Calculated properties

crystal & symmetry & lab value & functional & result \\
\hline
Rb$_2$RhF$_6$ & P-3m1 & - & r²SCAN shifted to the HSE06 gap & ordinary refractive index at 589 nm 1.69; refractive index at 589 nm for light polarized along c 1.62 \\
K2FeCl5·H2O & Pnma & refractive index = 1.75 (erythrosiderite, at 589 nm) & r²SCAN+U shifted to the HSE06 gap & refractive index for 589 nm light polarised parallel to the a-axis 1.76; b-axis refractive index at 589 nm 1.83; refractive index at 589 nm for light polarized along c 1.80 \\
Li$_4$Pa$_3$S$_8$ & C2 & - & r²SCAN shifted to the HSE06 gap & refractive index n at 27° from [100] (λ = 589 nm) 2.19; refractive index (589 nm, 62° from c) 2.52; b-axis refractive index at 589 nm 2.64 \\
GaGeS$_3$ & C2/m & - & r²SCAN+rVV10 shifted to the HSE06 gap & refractive index n at 20° from [100] (λ = 589 nm) 2.63; b-axis refractive index at 589 nm 2.74; refractive index (589 nm, 28° from c) 2.75 \\
rubidium cadmium chloride & Pnma & refractive index = 1.736 (powder, at 589 nm, greatest principal value, grain immersion in white light) & r²SCAN+rVV10 shifted to the HSE06 gap & refractive index for 589 nm light polarised parallel to the a-axis 1.77; b-axis refractive index at 589 nm 1.79; refractive index at 589 nm for light polarized along c 1.78 \\
hydrazine borane (BN$_2$H$_7$) & - & - & r²SCAN+rVV10 shifted to the HSE06 gap & refractive index for 589 nm light polarised parallel to the a-axis 1.61; b-axis refractive index at 589 nm 1.62; refractive index at 589 nm for light polarized along c 1.57 \\
Tl2CeGeS4 & P2/m & - & r²SCAN+rVV10 shifted to the HSE06 gap & refractive index n at 45° from [100] (λ = 589 nm) 3.30; b-axis refractive index at 589 nm 3.37; refractive index (589 nm, 28° from c) 3.50 \\
LuZn$_3$GaO$_6$ & R3m & - & r²SCAN shifted to the HSE06 gap & ordinary refractive index at 589 nm 1.96; refractive index at 589 nm for light polarized along c 1.94 \\